Calculated properties

Mg₂GeO₄ [Imma] was studied in DD-RSH-CAM with spin-orbit coupling, where its computed DD-RSH-CAM direct–fundamental gap difference Eg,dir − Eg equals 0.09 eV.
Within r2SCAN with spin-orbit coupling, HgGa₄As₄S [R3m] is found to have a VBM spin splitting (r2SCAN) of 0.000 meV, a linear spin-splitting coefficient at the valence band maximum (r2SCAN) of 0.06 eV Å, a Rashba-like share of the spin pattern at the top of the valence band (r2SCAN meta-GGA) of 0.00 %, a conduction-band-edge spin splitting calculated with r²SCAN of 0.000 meV and a r²SCAN linear spin-splitting constant α_CBM of 0.31 eV Å.
a (331)-oriented half-Heusler TmNiSb surface (spin-restricted) was studied in r²SCAN (remark: may be polar), where its surface energy equals 1.61 J/m².
a (100)-oriented CdCl₂ surface [I4̄2d] was studied in r2SCAN+rVV10, where its VBM depth below vacuum equals 7.85 eV.
Within r²SCAN, Ca6Pt5 [C2/m] is found to have an E_f of -0.90 eV per atom.
Within the study of adsorption in HSE06 (starting from r2SCAN+rVV10's structures), a (100)-oriented Zn₂VN₃ surface [Cmc2₁] is found to have a CO adsorption energy (HSE06) of -0.35 eV.
Within r²SCAN, a (001)-oriented BaMn₂As₂ surface [I4/mmm] (slab: large) is found to have an adsorption energy E_ads of N at the r2SCAN level of 1.14 eV.
Within r2SCAN+rVV10, a (012)-oriented Zr₃Fe₄Si₄ surface [Immm] is found to have a surface energy of 2.42 J/m².
Ca₈Y [I4/mmm] was studied in r²SCAN, where its shear modulus of elasticity equals 9 GPa and its elastic modulus equals 23 GPa.
Within r²SCAN, Ti4SnC3 [P63/mmc] is found to have a magnetic moment of 0.00 μB per atom.
Within r²SCAN, a (011)-oriented Sc₆MnRu₅ surface [Immm] (remark: on (011), with the saddle 0.78 eV below the gas) is found to have a dissociative adsorption barrier of gas-phase H₂O (r2SCAN) of 0.00 eV.
a (102)-oriented ZnBeO₂ surface [I4̄2d] was studied in r2SCAN+rVV10, where its surface energy equals 1.53 J/m².
AgMg₇V₈O₁₆ [P1̄] was studied in r²SCAN, where its shear modulus of elasticity equals 106 GPa and its elastic modulus equals 266 GPa.
a (112̄0)-oriented HoSbTe₃ surface [R3m] was studied in r²SCAN (remark: on (11−20), nearest to Sb and Te), where its E_ads(dissociated H₂, adjacent fragments, r2SCAN) equals 0.13 eV.
Within r²SCAN, SmCoGe₂ [Cmcm] is found to have a calculated density of 8.18 g/cm^3, a formation energy ΔEcp relative to the most competing phases of -12 meV per atom and a total DOS at the Fermi energy of 0.44 per eV per atom.
Interstitial Ag in MgCdTe2 [P-4m2] was studied in r2SCAN+rVV10 (remark: may include the filling of a band), where its binding energy (BE) of one additional Ag atom equals -1.88 eV.
As measured, GaAl3O6 (alloy, R-3c) has a band gap of 7.88 eV (film, XPS energy-loss onset). GaAl₃O₆ [P1̄] was studied in HSE06, where its computed electronic band gap equals 5.77 eV.
Within PBEsol, at 300 K with vibrations, Ti₃V₂Si₃ [P6₃/mcm] is found to have a vibrationally corrected PBEsol equilibrium volume at 300 K of 14.11 Å^3/atom.
Rb₇KNa₄Ce₄F₂₄ [P1] was studied in r2SCAN+U (remark: the magnetic order is undecided), where its largest local moment equals 0.93 μ_B, its saturation magnetic polarisation Js equals 0.06 T and its magnetic energy difference ΔE = E_other − EFM (lowest-energy other order) equals 0.0 meV per magnetic atom.
a (101)-oriented KTl(CN)₄ surface [I4₁/a] was studied in r2SCAN+rVV10, where its surface energy equals 0.17 J/m².
TaAlB₄ [P6/mmm] was studied in r²SCAN, where its incompressibility equals 239 GPa.
Measurements on SrBi2Ta2O9 (Cmc21) find a density of 8.801 g/cm³ (from XRD lattice parameters). Within r2SCAN+rVV10, SrBi₂Ta₂O₉ [I4/mmm] is found to have a calculated density of 9.04 g/cm^3, a formation energy ΔEcp relative to the most competing phases of 16 meV per atom and a cohesive energy per atom of 6.17 eV per atom.
Within r²SCAN, HfNbCu [P4/nmm] is found to have a calculated density of 10.82 g/cm^3, a formation energy ΔEcp relative to the most competing phases of 21 meV per atom, a cohesive energy per atom of 5.66 eV per atom and a total DOS at the Fermi energy of 0.77 per eV per atom.
Within the study of adsorption in HSE06 (starting from r2SCAN+rVV10's structures), the (01-12) surface of CuTaF6 [R-3] is found to have a CO adsorption energy (HSE06) of -1.05 eV.
Ho₂CdGe₂ [P4/mbm] was studied in r²SCAN (remark: 4f levels left out), where its computed electronic band gap equals 0.00 eV.
Interstitial H in Li2BaSnS4 [I-42m] was studied in the study of a defect in HSE06 (with r2SCAN's lattice and size correction), where its HSE06 donor charge transition level below the conduction band minimum equals 1.30 eV, its HSE06 defect acceptor level above the VBM equals 2.32 eV, its HSE06 trap depth of the deepest defect level, relative to the nearest band edge equals 1.30 eV and its HSE06 ΔE_form(H_i, q = +1) at the top of the valence band with the chemical potential taken from H₂ gas equals -0.21 eV.
Within HSE06, Mg10TiSnO8(BO3)4 [C2/m] is found to have a bandgap calculated with spin–orbit coupling (SOC) of 5.29 eV, a calculated density of 3.69 g/cm^3 and a formation energy ΔEcp relative to the most competing phases of -3 meV per atom.
Within r2SCAN+rVV10, Pt₂CuSn₄ [R3̄m] is found to have an E_f of -0.17 eV per atom.
a (001)-oriented BaCu₄As₃ surface [P4/mmm] (sites: 1) was studied in RPA, on RPBE's structures, where its OH adsorption energy E_ads calculated within the random-phase approximation (RPA) equals -0.09 eV, its OOH adsorption energy E_ads calculated within the random-phase approximation (RPA) equals 2.82 eV and its RPA adsorption energy difference (OH minus OOH) equals -2.91 eV.
Zn₂TaN₃ [P6₃mc] was studied in r²SCAN, where its calculated density equals 7.81 g/cm^3, its formation energy ΔEcp relative to the most competing phases equals 11 meV per atom and its cohesive energy per atom equals 4.89 eV per atom.
a (301)-oriented Nb₂FeB₂ surface [P4/mbm] was studied in r²SCAN, where its surface energy equals 3.30 J/m².
Within the study of doping limits (r2SCAN, against HSE06's band edges), BaAg₂O₂ [I4₁/amd] is found to have an n-type doping limit below the CBM of 1.38 eV.